First-principles data

β-Al₂TiO₅ in #63 by DFT (r2SCAN) => formation energy -3.29 eV/atom [lab value: formation enthalpy -2607.1 kJ/mol (rhomb, 298 K)]
ordered InSb₀.₂₅As₀.₇₅ in #215 by r²SCAN+rVV10 => formation energy -0.30 eV/atom
beta-DyAl3 in R-3m by DFT (r2SCAN) => formation energy -0.47 eV/atom
SiAsSe in #12 by r²SCAN+rVV10 => formation energy -0.26 eV/atom
Cs₂GeCl₆ in #225 by r²SCAN+rVV10 => formation energy -1.74 eV/atom [lab value: formation enthalpy -1.671 eV/atom (single crystal, 298 K)]
ordered Hf₀.₅Zr₁.₅C in #164 by DFT (r2SCAN) => formation energy -0.70 eV/atom
ordered Mg₀.₈Cd₀.₂S in #160 by hybrid DFT (HSE06) => formation energy -1.41 eV/atom
ZrSnSb in #129 by DFT (r2SCAN) => formation energy -0.55 eV/atom
ZrRhGa5 in P4/mmm by DFT (r2SCAN) => formation energy -0.56 eV/atom
ScP₅ in #11 by r²SCAN+rVV10 => formation energy -0.55 eV/atom
KTi₁₂Se₁₆ in #2 by DFT (r2SCAN) => formation energy -1.40 eV/atom
KInSe₂ in #140 by DFT (r2SCAN) => formation energy -1.11 eV/atom
As₂Se₃ in #12 by r²SCAN+rVV10 => formation energy -0.12 eV/atom [lab value: As2Se3 (P21/c): formation enthalpy -85.9 kJ/mol (at 298 K, by fluorine combustion calorimetry)]
CsNa2Sb in Pmmn by r²SCAN+rVV10 => formation energy -0.56 eV/atom
ordered Zr₀.₅Ti₁.₅C in #164 by revTPSS => formation energy -0.66 eV/atom
ZnMnS₂ in #156 by DFT (r2SCAN) => formation energy -1.04 eV/atom
NiFeO(PO₄) in #62 by DFT (r2SCAN) => formation energy -1.93 eV/atom
Lu₃Co₁₁B₄ in #191 by DFT (r2SCAN) => formation energy -0.31 eV/atom
Ba(OH)Br in #62 by DFT (r2SCAN) => formation energy -2.21 eV/atom
Ba₂PtB₁₀ in #55 by DFT (r2SCAN) => formation energy -0.43 eV/atom
Cd₂ZnSe₃ in #44 by HSE06+D3 => formation energy -0.73 eV/atom
MnRh3 in Pm-3m by revTPSS => formation energy -0.14 eV/atom
CrMnB₂ in #38 by DFT (r2SCAN) => formation energy -0.43 eV/atom
Ti10GeSb6 in P-31m by DFT (r2SCAN) => formation energy -0.62 eV/atom
Ba2Ca(BO3)2 in C2/m by DFT (r2SCAN) => formation energy -3.10 eV/atom
Ba₃WN₃ in #176, without spin polarization by DFT (r2SCAN) => formation energy -0.94 eV/atom
ZrMoO5 in C2/c by DFT (r2SCAN) => formation energy -2.72 eV/atom
Bi₃InSe₆ in #160 by r²SCAN+rVV10 => formation energy -0.49 eV/atom
SrRhGe2 in Cmcm by DFT (r2SCAN) => formation energy -0.65 eV/atom
ordered Zr₀.₈Ti₀.₂N in #87 by DFT (r2SCAN) => formation energy -1.90 eV/atom
L21 ThAu₂In by DFT (r2SCAN) => formation energy -0.70 eV/atom
ScTiN₂ in #166 by DFT (r2SCAN) => formation energy -2.06 eV/atom